Computed values

## Pd₃Co (space group P4/mmm, #123)
rSCAN results
net spin moment: 0.77 μB per atom
measured: Pd3Co (phase not stated): saturation moment per atom 0.84 μB

## InPS₃ (space group Immm, #71)
PET-OMat-S (machine-learned potential) results
remark: without LO-TO splitting
ω_max(Γ): 618 cm⁻¹

## Au3Cd2 (space group C2/m)
DFT-PBEsol results
density of states N(E) averaged over approximately E_F ± 0.2 eV: 0.268 states/eV per atom

## NbTaK₂O₆ (space group R3m, #160)
DFT-r2SCAN results
m_e*: 0.43 m_0

## Ru₄GeSi₃ (space group R3, #146), +4.5% (112̄0) biaxial strain
DFT-r2SCAN results
remark: doubtful: so small a gap may close between the k-points
calculated bandgap energy: 0.07 eV

## SnMg₂GeO₆ (space group R3, #146)
PET-OMat-S (machine-learned potential) results
modulus of rigidity (Hill average): 80.92 GPa
E_VRH: 205.2 GPa
elastic stiffness coefficient c11: 297.6 GPa
elastic stiffness coefficient c12: 118.5 GPa
elastic stiffness coefficient c13: 71.61 GPa
elastic stiffness coefficient c33: 231.2 GPa

## AlGaN₂ (space group Cm, #8), Cm ordering, 44% unlike pairs
PBE+D2 results
remark: doubtful: it includes the strain energy of another functional's geometry
ΔH_f: -1.08 eV atom⁻¹

## AlB2N3 (space group Cmcm)
rev-vdW-DF2 results
calculated smallest direct gap: 3.296 eV

## AlPN2, sheet, +1.6% biaxial strain in its plane
DFT-r2SCAN results
E_vac − E_VBM: 6.06 eV

## BAs (space group P6₃/mmc, #194), +0.5% (0001) biaxial strain
DFT-r2SCAN results
remark: doubtful: the gap is so narrow that the bands may be crossed or inverted
calculated smallest direct gap: 0.216 eV
measured: unstrained BAs (zinc blende, F-43m): smallest direct gap 4.12 eV (300 K, spectroscopic ellipsometry)

## tetragonal FeTe (space group P4/nmm)
DFT-HSE06 results
net spin moment: 1.45 μB per atom

## cubic NaTaO3 (space group Pm-3m), +3% uniaxial strain along [001]
SevenNet-0+D3(BJ) (machine-learned potential) results
atomic volume: 12.7 Å^3/atom
measured: unstrained NaTaO3 (Pm-3m): volume 12.15 Å³/atom (diffraction)